| Compound | Symmetry | System | Method | Remark | Result | experiment |
|---|---|---|---|---|---|---|
| orthorhombic Ba2Au3Sn | Pmm2, No. 25 | - | r2SCAN+rVV10 | - | average volume per atom 28.7 A^3/atom | - |
| tetragonal Ba2TiO4 | I4/mmm, No. 139 | - | DFT-HSE06 | - | calculated E_g (direct) 3.51 eV; ρ_calc 6.04 g/cm3; ΔE vs. competing phases 37 meV/atom | Ba2TiO4 (P21/c): density = 5.3 g/cm³ (pycnometric) |
| orthorhombic Li2Ga2GeS6(111) surface | Fdd2, No. 43 | alternate slab termination | DFT-r2SCAN | - | specific surface energy 0.42 J/m² | - |
| orthorhombic Ba2InSbTe5 | Pnma, No. 62 | - | r2SCANh | - | average volume per atom 37.0 A^3/atom | volume = 35.34 Å³/atom (153 K, diffraction) |
| Hf5Ga2C3 | R-3m | - | DFT-r2SCAN | - | bulk modulus B 161 GPa | - |
| tetragonal Ce2Cu2As3O | P4/nmm, No. 129 | - | DFT-r2SCAN | - | calculated E_gap 0.00 eV | - |
| hexagonal Er3CuGa2Al3 | P-62m, No. 189 | - | DFT-r2SCAN | 4f moments left out | net spin moment 0.00 μB per atom | - |
| orthorhombic GdV2O4(111) surface | Fddd, No. 70 | - | r2SCAN+U+rVV10 | may be polar | specific surface energy 1.72 J/m² | - |